Computed values

With r2SCAN+rVV10, we obtain for SeI₂ in No. 227 a mean Bader basin volume (Se) of 28.6 Å³ and a mean Bader basin volume (I) of 47.7 Å³.
With r2SCAN+rVV10, we obtain for NH₃BH₃ in No. 36 a volume of 7 Å³/atom. In the lab, NH3BH3 (Pmn21) shows a volume of 8.22 Å³/atom (200 K, diffraction).
Calculations on CaYCuSe2S in Cmcm with r2SCAN meta-GGA yield a bulk over shear modulus of 2.25, a longitudinal sound speed of 4.46 km/s, a transverse sound speed of 2.36 km/s, a mean sound speed of 2.64 km/s, a Debye temperature of 280 K and a minimum lattice thermal conductivity of 0.65 W/(m K).
Calculations on double perovskite Sr₂GdNbO₆ with r2SCAN shifted to the HSE06 gap yield a refractive index at 589 nm (nearly perpendicular to the ab plane) of 2.06, a refractive index at 589 nm (along b) of 2.06 and a refractive index at 589 nm (at 8° from a) of 2.07.